formula & symmetry & case & theory & V/N [A^3/atom] & measured \\
\hline
fcc Ca & Fm-3m & at 6 GPa & LDA & 30.5 & Ca (Fm-3m) at ambient pressure: volume 43.34 Å³/atom (diffraction) \\
Zr & Fm-3m & - & PET-OMAD-S (machine-learned potential) & 22.2 & Zr (Im-3m): volume 23.72 Å³/atom (diffraction) \\
K2S & Fm-3m & at 6 GPa & PBE & 28.0 & K2S (Fm-3m) at ambient pressure: volume 33.65 Å³/atom (diffraction) \\
TiSb$_2$ & I4/mcm & - & PET-OMat-S (machine-learned potential) & 22.0 & volume 21.51 Å³/atom (293 K, diffraction) \\
Ni3Si & Pm-3m & - & GFN1-xTB (tight binding) & 12.6 & - \\
GeSiC$_2$ & P$\bar{6}$m2 & - & PBE+D3 & 15.6 & - \\
MgO & - & -0.5% isotropic strain within the (001) plane & rigid-ion Morse (force field) & 9.5 & unstrained MgO (Fm-3m): volume 9.34 Å³/atom (diffraction) \\
B1 LiCl & - & - & PET-MAD-S 1.6+D3(BJ) (machine-learned potential) & 16.3 & volume 17.00 Å³/atom (diffraction) \\